InGa5N3PAs2 in Cm
functional: MS-B86bl
remark: doubtful: it includes the strain energy of another functional's geometry
formation energy: 0.1 eV per atom

AlTa in I41/amd, no. 141
functional: optB88-vdW
remark: doubtful: it includes the strain energy of another functional's geometry
formation energy: -0.2 eV per atom
observed: AlTa (phase not stated): formation enthalpy -19.2 kcal/mol, or -0.416 eV/atom (298 K)

ordered Cd0.8Zn0.2S in R3m, no. 160
functional: PET-OMat-S+D3(BJ) (machine-learned potential)
formation energy: -0.7 eV per atom

ordered Sc0.375In0.25Al0.375N in P3m1, no. 156
functional: LDA
remark: doubtful: it includes the strain energy of another functional's geometry
formation energy: -1.3 eV per atom

Sr4Cu3Pd in Pm
functional: PBEsol
formation energy: -0.2 eV per atom

Cu3AsSe4 in P-43m
functional: AM05
formation energy: -0.1 eV per atom
observed: Cu3AsSe4 (I-42m): formation enthalpy -146.3 kJ/mol (powder, 298 K, EMF)

VMoSe4 in Pm, no. 6, isolated sheet, 1L
functional: TM
remark: doubtful: it includes the strain energy of another functional's geometry
formation energy: -0.7 eV per atom

Y3Ge2 in P4/mbm
functional: GAM
remark: doubtful: it includes the strain energy of another functional's geometry
formation energy: -0.5 eV per atom

BiNb5 in Cmmm, no. 65
functional: PET-MAD-S 1.6 (machine-learned potential)
formation energy: 0.1 eV per atom

Ca3V2O8 in C2/m
functional: HSE06
formation energy: -2.9 eV per atom
observed: Ca3V2O8 (R3c): formation enthalpy -3780 kJ/mol (298 K, thermochemical tables)

TaWVC3 in P3m1, no. 156
functional: SG4
remark: doubtful: it includes the strain energy of another functional's geometry
formation energy: -0.3 eV per atom

VTi3Zr2N8 in Cm, no. 8
functional: PET-OMat-S (machine-learned potential)
formation energy: -1.4 eV per atom

IrLa in P63/mmc, no. 194
functional: r²SCAN+SOC
formation energy: -0.8 eV per atom

Sn3Cd2S5 in C2/m
functional: r2SCAN
formation energy: -0.5 eV per atom

Te4O9 in R-3
functional: LDA
remark: doubtful: it includes the strain energy of another functional's geometry
formation energy: -1.3 eV per atom

MnCaCl4 in P2/m, no. 10
functional: r²SCAN+rVV10
formation energy: -2.2 eV per atom

AgScBaSe3 in P21/m, no. 11
functional: PBEsol
formation energy: -1.5 eV per atom

ordered Hf3Te0.75S0.25 in P1, no. 1
functional: optPBE-vdW
formation energy: -0.4 eV per atom

SnGe3S4Se4 in P222
functional: r²SCAN+D3(BJ)
formation energy: -0.3 eV per atom

Zr2Fe8Si3Ge in Amm2
functional: PBEsol
formation energy: -0.5 eV per atom

Sn2CdPb2S5 in R-3m, no. 166
functional: r²SCAN+rVV10+SOC
remark: doubtful: it includes the strain energy of another functional's geometry
formation energy: -0.6 eV per atom

ordered Cd0.5Zn0.5GeAs2 in I-4, no. 82
functional: HSE06
formation energy: -0.2 eV per atom

InBiAg2S4 in Pmn21, no. 31
functional: PBEsol
remark: doubtful: it relaxed to a cell whose proportions differ from the given one's by over 8%
formation energy: -0.3 eV per atom

Mo2V3Co in R-3m
functional: PBEsol
formation energy: 0.0 eV per atom